DFT results

| formula | symmetry | case | theory | remark | result | measured |
|---|---|---|---|---|---|---|
| barium hydride (BaH2) | Fm-3m, No. 225 | - | HSE06 hybrid DFT | - | calculated bandgap 2.27 eV | - |
| NiAs-type lanthanum monoiodide | - | - | r²SCAN+rVV10 | - | density ρ 6.50 g/cm3; signed distance to the hull of all other phases (positive above) 122 meV per atom; cohesion energy 4.01 eV per atom; electronic DOS g(E_F) 0.71 per eV per atom | - |
| cobalt mercury selenocyanate (HgCo(SeCN)4) | I-4, No. 82 | - | r2SCAN meta-GGA | - | V/N 22.1 Å³ per atom | volume 21.00 Å³/atom (213 K, diffraction) |
| PtRh3Si4Y2 | Ibam, No. 72 | compare: mixture | DFT (PBE) | - | V_atom (PBE) 16.61 Å³ per atom; ΔE_f (PBE) -1.106 eV per atom | - |
| CuF4K | C2/m, No. 12 | - | HSE06 hybrid DFT | - | density ρ 3.37 g/cm3 | - |
| lithium rhodate(IV) (Li2RhO3) | C2/m, No. 12 | - | r2SCAN meta-GGA | the magnetic order is undecided | largest local moment 0.55 μ_B; magnetization 0.22 T; magnitude of the spin polarisation of the Fermi-level density of states 100 %; energy advantage of parallel spin alignment over the best alternative arrangement 2 meV per magnetic atom | - |
| C2Nb3Re4Ti | P4mm, No. 99 | non-spin-polarized | r2SCAN meta-GGA | - | density ρ 13.19 g/cm3; cohesion energy 7.35 eV per atom; electronic DOS g(E_F) 0.34 per eV per atom | - |
| NaV(SO4)2 | C2/m | - | r²SCAN+U | - | density ρ 2.99 g/cm3; signed distance to the hull of all other phases (positive above) -11 meV per atom | - |
| MnNaP | P4/nmm, No. 129 | - | r2SCAN meta-GGA | - | largest local moment 3.76 μ_B; magnetization 0.00 T; energy advantage of parallel spin alignment over the best alternative arrangement -543 meV per magnetic atom | ordered moment 3.63 μB (powder, for Mn, 15 K, neutron diffraction) |
| Ga4Hg3Se9 | C2, No. 5 | - | a fit to the RPA's screening (on r²SCAN's bands) | - | range-separation parameter of the model dielectric function 1.20 Å⁻¹ | - |
| potassium permanganate (KMnO4) | I41/a, No. 88 | - | r²SCAN+U | - | V/N 15.8 Å³ per atom | KMnO4 (Pnma): volume 16.20 Å³/atom (diffraction) |
| PdBrCl | P-1 | - | r²SCAN+rVV10 | - | density ρ 4.92 g/cm3; signed distance to the hull of all other phases (positive above) 38 meV per atom; cohesion energy 2.93 eV per atom | - |
| B2CaSe4 | Cccm, No. 66 | - | a fit to the RPA's screening (on r²SCAN's bands) | - | range-separation parameter of the model dielectric function 1.26 Å⁻¹ | - |
| LiNd2HO3 | Immm | - | r2SCAN meta-GGA | 4f moments left out | magnetic moment per atom 0.00 μB per atom | - |
| sulvanite Cu3NbS4 | P-43m | - | r2SCAN meta-GGA | - | magnetic moment per atom 0.00 μB per atom | - |
| IrSiV | Pnma, No. 62 | - | r2SCAN meta-GGA | - | E_f -0.80 eV per atom | - |
| CuMnO3 | Im-3, No. 204 | - | r2SCAN meta-GGA | the magnetic order is undecided | largest local moment 2.39 μ_B; magnetization 0.56 T; magnitude of the spin polarisation of the Fermi-level density of states 37 %; energy advantage of parallel spin alignment over the best alternative arrangement 0.0 meV per magnetic atom | - |
| IrRu3Si2 | P4/mmm, No. 123 | - | DFT (PBE) | - | E_f -0.37 eV per atom | - |
| CaMnO2 | Pmmn, No. 59 | - | DFT (PBEsol) | - | calculated bandgap 1.24 eV | - |
| In2LiSbTe2 | I-4m2, No. 119 | - | r2SCAN meta-GGA | - | V/N 33.9 Å³ per atom | - |
| bismuth nickelate (BiNiO3) | R3c, No. 161 | - | r²SCAN+U | - | largest altermagnetic splitting between spin-up and spin-down bands 0.12 eV; average altermagnetic spin splitting 0.031 eV; E(lowest non-altermagnetic order) − E(lowest altermagnetic order) 17.0 meV per magnetic atom | - |
| NaBiS2 | R-3m | - | DFT (PBE) | - | V/N 24.5 Å³ per atom | - |
| thortveitite-type nickel pyroarsenate | - | - | r²SCAN+U | - | magnetic moment per atom 0.00 μB per atom | - |
| Ni3I2O12 | P2 | - | r2SCAN meta-GGA | - | E_f -0.50 eV per atom | - |